Computed values

compound, space group, system, method, remark, result, experiment
barium lead oxide, No. 160, -, r²SCAN, -, volume 15.8 Å³/atom, BaPbO3 (C2/m): volume = 15.47 Å³/atom (diffraction)
RbCl, P63/mmc, -, r²SCAN, -, density 2.792 g/cm³; mean distance to the nearest neighbour 3.306 Å; lattice constant a 4.539 Å; lattice constant c 8.062 Å; shortest distance from Rb to another atom 3.306 Å, "RbCl (cubic, Fm-3m): density = 2.76 g/cm³ (298 K)"
HfPtSe2Te2, No. 6, -, r2SCAN+D3(BJ), without LO-TO splitting, highest zone-center phonon frequency 246 cm-1, -
Mo2PdSi3, Amm2, -, PBEsol, -, formation energy -0.21 eV/atom, -
potassium iodate, No. 173, -, HISS, -, calculated smallest direct gap 6.577 eV, "KIO3 (P1): optical gap = 4.02 eV (single crystal, 298 K, optical absorption edge)"
Zr2As, I4/mmm, +1% uniaxial strain along [001], HSE06, -, calculated band gap 0.00 eV, -
PtAg3, Pm-3m, +2% uniaxial strain along [001], MACE-MPA-0 (machine-learned potential), without LO-TO splitting, highest zone-center phonon frequency 161 cm-1, -
TiVGe (titanium vanadium germanide), No. 129, -, SG4, -, volume 14.7 Å³/atom, -